Computed values

With revPBE+D3(BJ), we obtain for a neutral missing arsenic atom (v_As) (site 5 of 6) in InGa₂Al₃As₆ (Pm) (periodic cell with 24 atoms) (remark: doubtful) a net spin moment of the cell of 0.177 μB and a largest spin moment on one atom of 0.022 μB.

Calculations on the (112̄0) WC-type MoP surface (slab thickness = 8.0 Å) with DFT-r2SCAN yield a computed band gap of 0.0 eV. Experimentally, bulk MoP (P-6m2) has a band gap of 0 eV (a metal, no gap).

With DFT-PBEsol, we obtain for the (11-20) surface of Ga2PAs (P3m1) (3.9 Å film) an ionization energy of 5.7 eV.

With DFT-PBE, we obtain for the (001) surface of diamond cubic Si (Fd-3m) (10.9 Å film, hydrogen-capped) an ionization energy of 5.0 eV.

With DFT-r2SCAN, we obtain for the (112̄0) rhombohedral GeTe surface (slab thickness = 4.2 Å) an electron affinity of 4.1 eV. In the lab, GeTe (R3m) shows an electron affinity of 4.2 eV (2e+20 carriers per cm³, from Al-Al2O3-GeTe junction, tunnelling).

With HSE06@PBE, we obtain for the (110) surface of RbNaHI (P4mm) (9.2 Å film) a computed smallest direct gap of 4.249 eV.

With DFT-r2SCAN, we obtain for W₄As₄I₃Br (Pm) (remark: doubtful: it includes the strain energy of another functional's geometry) an energy of mixing from WAsI and WAsBr in the Pm structure of -6.026 meV/atom.

With DFT-r2SCAN, we obtain for a neutral silicon interstitial (Siᵢ) in SnSiGe₂ (Pm) (24 atoms per supercell, pure elements as reference) a formation energy of 3.2 eV.

With PBE+D3, we obtain for the (001) orthorhombic BaCl₂ surface (Pnma) (slab thickness = 18.7 Å) a computed smallest direct gap of 5.118 eV.

Calculations on Li3Cd3Ag6Sn4 (Cm) with DFT-PBE yield a volume of 20 Å³/atom.

Calculations on the (112̄0) FePtNi surface (P3m1) (slab thickness = 4.0 Å) with DFT-PBE yield a computed band gap of 0.0 eV.

With PBE+D3(BJ), we obtain for an isolated sheet of ZrSSe (P3m1) (5 layers thick) a mean electron effective mass of 0.44 m_e.

With DFT (LDA), we obtain for LiBi4Sb4InTe14 (P2/m) a formation energy of -0.2 eV/atom.

Calculations on Sr substituting for Ba in BaMn2Sb2 (I4/mmm) (1 in 5) with TPSS yield a largest spin moment on one atom of 3.606 μB.

Calculations on a neutral missing potassium atom (v_K) (10-fold site) in K₄ZnP₂ (R3̄m) (28-atom supercell at +1% equibiaxial strain parallel to (0001), pure elements as reservoirs) with PET-OMat-S (machine-learned potential) yield a formation energy of 1.2 eV.

With DFT-r2SCAN, we obtain for a neutral oxygen interstitial (Oᵢ) in TiVO₄ (Cmmm) (periodic cell with 24 atoms) a density of states within about 0.4 eV of the Fermi level of 0.114 states/eV per atom, a spin polarisation near the Fermi level of 91.44 %, a net spin moment of the cell of 2 μB and a largest spin moment on one atom of 0.630 μB.

Calculations on the (0001) surface of Li3Bi (P63/mmc) (8.5 Å film) with DFT-PBE yield an ionization energy of 3.0 eV. When Li3Bi (Fm-3m) is measured, the ionisation energy is 3.6 eV (photoemissive threshold).

With DFT-PBE, we obtain for a neutral Zr-on-Nb antisite in ZrNbO4 (P-4m2) (24-atom cell) a density of states within about 0.4 eV of the Fermi level of 0.424 states/eV per atom.

Calculations on an isolated sheet of InGaSe₂ (R3m) (layer number N = 1) with PBE+D3(BJ) (remark: doubtful) yield an electron affinity of 4.2 eV.

Calculations on Sr₂HfRuO₆ (I4/m) with DFT-PBEsol yield a formation energy of -2.7 eV/atom.

With DFT-PBE, we obtain for the (001) β-MoB surface (slab thickness = 6.1 Å) a work function of 4.3 eV.

With DFT-PBEsol, we obtain for the (112̄0) La₃YO₆ surface (P3m1) (slab thickness = 3.8 Å) an electron affinity of 1.4 eV.

Calculations on a sheet of SnGeSe2 (P21/m) (2 layers) with HSE06@PBE yield a computed smallest direct gap of 1.359 eV.

With DFT-PBE, we obtain for a neutral missing tellurium atom (v_Te) (next to 6 Ge) in GaGe₂SbTe₅ (P3m1) (36 atoms per supercell, pure elements as reference) (remark: doubtful: it includes the strain energy of another functional's geometry) a formation energy of 1.2 eV.